First-principles data

With SevenNet-0 (machine-learned potential), we obtain for tetragonal BaHfFe2Si2 [P4mm] a GH of 32.94 GPa, an aggregate Young's modulus Y (VRH) of 83.04 GPa, a single-crystal elastic constant C11 of 119.0 GPa, a single-crystal elastic constant C12 of 43.27 GPa, a single-crystal elastic constant C13 of 37.36 GPa and a single-crystal elastic constant C33 of 67.98 GPa. With SevenNet-l3i5 (machine-learned potential), we obtain for orthorhombic MnCoPdNi [Pmm2] (remark: doubtful: it relaxed to a cell whose proportions differ from the given one's by over 8%) a volume of 12 Å^3/atom. Calculations on cubic Mg2AuAg [Fm-3m] with DFT-LDA yield an a-axis length of 6.439 Å, a theoretical density of 8.795 g cm⁻³, a mean nearest-neighbour (NN) spacing of 2.788 Å, a shortest Mg nearest-neighbour distance of 2.788 Å and a longest Mg bond length in the first coordination shell of 2.788 Å. With GGA-PBE, we obtain for rhombohedral ordered CoGe0.625Si0.375 [R3] (at 6 GPa) a volume of 11 Å^3/atom. With DFT-LDA, we obtain for Co3Cu2 [Immm] an average DOS within approximately ±0.2 eV of the Fermi level of 1.067 states/eV per atom, a spin polarization near EF of -65.39 % and a maximum site-projected spin moment of 1.456 Bohr magnetons. Measurements on unstrained InSe (P63/mmc) find a highest zone-centre phonon of 227 cm⁻¹ (micro-Raman at room temperature). With PBE+D3(BJ), we obtain for beta-indium(II) selenide (+0.5% biaxial strain in the (0001) plane) (remark: without LO-TO splitting) a highest phonon wavenumber at q = 0 (without LO–TO splitting) of 222 cm^-1. With GGA-PBE, we obtain for CuAu-I-type MnNi (at 12 GPa) a magnetization M of 0.0 Bohr magnetons per atom. Calculations on hexagonal ordered Si0.5Sn0.5 [P63mc] with r²SCAN yield a volume of 27 Å^3/atom.